Simulation summary

At the r²SCAN level, Ru3Co2Ni in P-3m1 (on the lattice of Fe3Co2Ni) shows a net spin moment of 0.81 μB/atom.

According to r²SCAN, Ni2Si2O7 in C2/m has a net spin moment of 0.18 μB/atom.

In the lab, unstrained Co0.25Ni0.75 (alloy, fcc, Fm-3m) shows a saturation moment per atom of 0.876 μB (298 K). At the LDA level, CoNi3 in R-3m (-0.5% uniaxial strain along [0001]) shows a net spin moment of 0.83 μB/atom.

When unstrained Ni0.5Pt0.5 (alloy, Fm-3m) is measured, the saturation moment per atom is 0.22 μB (average moment per atom). At the GGA-PBEsol level, the Ni-Pt compound NiPt in P-6m2 (+1.2% uniaxial strain along [0001]) shows a net spin moment of 0.54 μB/atom.

According to PW91, NiCoAl in F-43m has a net spin moment of 0.37 μB/atom.

At the r²SCAN level, Cr3Hf2ZrN6 (chromium hafnium zirconium nitride) in Amm2 (+4.5% shear strain between [010] and [100]) shows a net spin moment of 0.69 μB/atom.

At the PBE+D3(BJ)+U level, LaCeBr6 (lanthanum cerium bromide) in P-6 (+1% uniaxial strain along [11-20]) shows a net spin moment of 0.12 μB/atom.

Measurements on EuS (Fm-3m) find a saturation moment per atom of 3.44 μB (NaCl type, 0 K). According to r²SCAN, EuS in Fm-3m has a net spin moment of 3.49 μB/atom.

At the PBE+U level, Gd2Cu9Al in Cmmm shows a net spin moment of 0.00 μB/atom.

According to WC, the Fe-Zn compound Fe3Zn in Pm-3m (on the lattice of Fe3Ag) (remark: doubtful) has a net spin moment of 1.88 μB/atom.

At the LDA+U level, Sr2RhO4 in I4/mmm shows a net spin moment of 0.05 μB/atom.

According to LDA, the Eu-In-Al compound Eu2InAl3 in R-3m has a net spin moment of 2.31 μB/atom.

According to GGA-PBE, the Mn-Rh-Au compound Mn2Rh3Au3 in P-4m2 has a net spin moment of 0.98 μB/atom.

At the GGA-PBE level, Fe2NO5 in I4_1/amd shows a net spin moment of 0.00 μB/atom.

In experiments on unstrained Pt3Fe (disordered fcc, Fm-3m), the saturation moment per atom is 1 μB (disordered by cold working, low temperature). According to AM05, L12 Pt3Fe in Pm-3m (on the lattice of VPt3) has a net spin moment of 1.07 μB/atom.

At the PBE+U level, RbCuFeF5 in Imma shows a net spin moment of 0.62 μB/atom.

According to LDA, VNiP (vanadium nickel phosphide) in F-43m (+1.2% shear strain between [001] and [110]) has a net spin moment of 0.58 μB/atom.

According to PBE+U, nickel tellurite in Pnma has a net spin moment of 0.00 μB/atom.

According to GGA-PBE, RbMnSb (rubidium manganese antimonide) in P4/nmm (+3% biaxial strain in the (001) plane) has a net spin moment of 0.00 μB/atom.

At the r²SCAN level, ScCrH2 (scandium chromium hydride) in Pmmm shows a net spin moment of 0.59 μB/atom.

At the GGA-PBE level, HfNbV2O8 (hafnium niobium vanadium oxide) in P2 (spins ferromagnetic) shows a net spin moment of 0.25 μB/atom.

According to r²SCAN, FeMnB2O6 in P-1 has a net spin moment of 0.00 μB/atom.

At the GGA-PBEsol level, Mn3Co3Ga2N2 (manganese cobalt gallium nitride) in Pmmm (-3% biaxial strain in the (100) plane, other dimensions held) shows a net spin moment of 0.14 μB/atom.

At the LDA level, vanadium dihydride in Fm-3m (on the lattice of TiH2) shows a net spin moment of 0.00 μB/atom.